Calculated properties

formula  space group  system  observed  method  remark  result
triclinic BiSb₃Ge₂O₁₀  P1  -  -  evGW@r2SCAN  -  computed band gap 4.49 eV
chalcopyrite CuInS2  I-42d  Ca substituting for Cu, 1 in 8  -  WC  -  substitution energy -1.92 eV
K2TeBr6  P21/c  Cl substituting for Br (site 1 of 3), 4.17% Cl  undoped K2TeBr6 (P21/c): optical gap = 2.17 eV (optical)  HSE06 hybrid DFT  -  computed widest gap near the Fermi level 3.090 eV; computed gap between filled and empty levels 3.090 eV
monoclinic Rb₂Cd₂OSe₂  C2/m  neutral vacancy on the rubidium sublattice (V(Rb)), cell size N_atoms = 28  -  r2SCAN meta-GGA  -  largest shift of a host atom 0.317 Å
trigonal Nb₃WCN₃  P3m1  (112̄0) surface plane, 4.4 Å slab  -  r2SCAN meta-GGA  -  density of states within about 0.2 eV of the Fermi level 0.737 states/eV per atom
trigonal Sr₃Fe₃Si₂NbO₁₄  P321  -  -  GGA-PBEsol  not the ground state  computed widest gap near the Fermi level 0.727 eV; computed gap between filled and empty levels 0.727 eV
tetragonal Au₅CuBi  P4/mmm  -  -  r2SCAN+rVV10  -  density of states within about 0.4 eV of the Fermi level 0.334 states/eV per atom
Y₂GeCl₂  -  two-dimensional crystal  -  GGA-PBEsol  -  work function 4.22 eV
monoclinic Ti₃S₄Te₂  C2/m  -  -  vdW-DF3-opt1  -  volume 22.2 Å³ per atom
monoclinic Au₈CuGe₂  C2/m  (010) surface plane, 10.6 Å slab  -  HSE06 hybrid DFT  -  density of states within about 0.2 eV of the Fermi level 0.287 states/eV per atom
monoclinic Pb₃Sn₃S₄TeSe  Cm  -  -  HSE06 hybrid DFT  -  computed band gap 0.23 eV
orthorhombic Mn₂Co₃Si  Cmmm  -  -  PET-OMat-S (machine-learned potential)  -  volume 11.4 Å³ per atom